{"formula": "In3Ru2Ce2", "sg": "Pnma", "xc": "r²SCAN", "volume [Å³ per atom]": 22.4}
{"formula": "K2TiI4Cl2", "sg": "C2/m", "xc": "r2SCAN+rVV10", "volume [Å³ per atom]": 34.0}
{"formula": "C6H4O2NCl", "sg": "P-1", "xc": "r2SCAN+rVV10", "volume [Å³ per atom]": 10.6, "expt.": "volume 11.01 Å³/atom (90 K, diffraction)"}
{"formula": "Ir5Fe", "sg": "Cm", "xc": "r²SCAN", "volume [Å³ per atom]": 14.0}
{"formula": "Ga5RuLa", "sg": "P4/mmm", "xc": "r²SCAN", "volume [Å³ per atom]": 19.5}
{"formula": "SrNi2P", "sg": "R-3m", "xc": "r²SCAN", "volume [Å³ per atom]": 17.3}
{"formula": "AlCu4Ca2Ge3", "sg": "P-4m2", "xc": "r²SCAN", "volume [Å³ per atom]": 17.1}
{"formula": "Ca2Pt3Si", "sg": "P63/mmc", "xc": "r²SCAN", "volume [Å³ per atom]": 17.9}